* WTa [Cmme], fixed WMo cell: PBEsol DOS near E_F (about ±0.2 eV) 0.625 states/eV per atom
* rock-salt NbC [Fm3̄m]: WC DOS near E_F (about ±0.2 eV) 0.369 states/eV per atom, mean Fermi velocity ⟨v_F⟩ 8.030 10⁵ m/s
* Zn₂Ge₃ [C2/m], fixed Mg₂Ge₃ cell: r2SCAN DOS near E_F (about ±0.2 eV) 0.464 states/eV per atom
* Ni3Te4 [R-3m], at 5 GPa: HSE06 DOS near E_F (about ±0.2 eV) 0.514 states/eV per atom
* W4GeC2As [P-6m2]: PBEsol DOS near E_F (about ±0.2 eV) 0.488 states/eV per atom
* HfCo₂Sn [Fm3̄m], fixed TiCo₂Sn cell: LDA DOS near E_F (about ±0.2 eV) 1.023 states/eV per atom, mean Fermi velocity ⟨v_F⟩ 2.184 10⁵ m/s, spin polarisation near the Fermi level -25.62 %, maximum atom-resolved spin moment 0.316 Bohr magnetons
* 1T-PdSe₂ [P3̄m1], octahedral 1T input geometry: HSE06+D3(BJ) DOS near E_F (about ±0.2 eV) 0.289 states/eV per atom, mean Fermi velocity ⟨v_F⟩ 6.298 10⁵ m/s, relative energy E_rel (reference: Pnnm structure) -54.43 meV atom⁻¹
* Zr₃C₂N [Immm], fixed Ti₃C₂N cell: OFR2 DOS near E_F (about ±0.2 eV) 0.189 states/eV per atom
* L10 FePt [P4/mmm], under an applied pressure of 8 GPa: PBEsol DOS near E_F (about ±0.2 eV) 0.634 states/eV per atom, mean Fermi velocity ⟨v_F⟩ 5.025 10⁵ m/s, spin polarisation near the Fermi level -28.64 %, maximum atom-resolved spin moment 2.781 Bohr magnetons, orbital magnetic moment of the most magnetic element 0.059 Bohr magnetons; vs lab value: FePt (P4/mmm): ordered moment 2.8 μB (for Fe, by neutron diffraction, on a bulk sample)
* TaPd [P4/mmm]: SCAN DOS near E_F (about ±0.2 eV) 0.704 states/eV per atom, mean Fermi velocity ⟨v_F⟩ 5.613 10⁵ m/s
* ordered Hf₀.₂Ti₀.₈N [I4/mmm], [110] axis strained uniaxially by +0.75%: r2SCAN DOS near E_F (about ±0.2 eV) 0.416 states/eV per atom, E_strain 0.972 meV atom⁻¹, longitudinal stress in uniaxial tension (+) or compression (−) 3.894 GPa
* TaPt₅ [C2/m]: PBEsol+SOC DOS near E_F (about ±0.2 eV) 0.646 states/eV per atom
* ordered CaAl₁.₅Ga₂.₅ [P2]: LDA DOS near E_F (about ±0.2 eV) 0.216 states/eV per atom
* Hf₃NbCN₃ [Amm2], -1% isotropic strain within the (001) plane: r2SCAN DOS near E_F (about ±0.2 eV) 0.282 states/eV per atom, E_strain 5.049 meV atom⁻¹, average in-plane normal stress (+ tensile, − compressive) -7.099 GPa
* CoAg₃Sn₄ [P3̄m1]: PBEsol DOS near E_F (about ±0.2 eV) 0.419 states/eV per atom
* GdZnSi [P-6m2]: HISS DOS near E_F (about ±0.2 eV) 0.313 states/eV per atom, spin polarisation near the Fermi level -8.24 %, maximum atom-resolved spin moment 7.149 Bohr magnetons
* HfZr₂Ag [P4/mmm], -1% isotropic strain within the (110) plane: OFR2 DOS near E_F (about ±0.2 eV) 0.800 states/eV per atom, mean Fermi velocity ⟨v_F⟩ 2.865 10⁵ m/s, E_strain 1.942 meV atom⁻¹, average in-plane normal stress (+ tensile, − compressive) -1.456 GPa
* TiRuNiSi3 [R3m]: r2SCAN DOS near E_F (about ±0.2 eV) 0.416 states/eV per atom
* IrRu₃Ge₄ [R3]: BEEF-vdW DOS near E_F (about ±0.2 eV) 0.690 states/eV per atom
* CaMg₂Pt [Cmcm]: LDA DOS near E_F (about ±0.2 eV) 0.580 states/eV per atom
* Ru2B3 [P63/mmc], +3.38% shear strain between [11-20] and [0001]: revTPSS DOS near E_F (about ±0.2 eV) 0.204 states/eV per atom
* HfZrTa₂NbC₅ [Imm2], -1.5% isotropic strain within the (001) plane: PBEsol DOS near E_F (about ±0.2 eV) 0.313 states/eV per atom, E_strain 10.71 meV atom⁻¹, average in-plane normal stress (+ tensile, − compressive) -10.13 GPa
* VGe₂ [I4/mmm]: MS-PBEl DOS near E_F (about ±0.2 eV) 0.423 states/eV per atom, mean Fermi velocity ⟨v_F⟩ 4.982 10⁵ m/s
* PtPd₈ [I4/mmm]: WC DOS near E_F (about ±0.2 eV) 2.136 states/eV per atom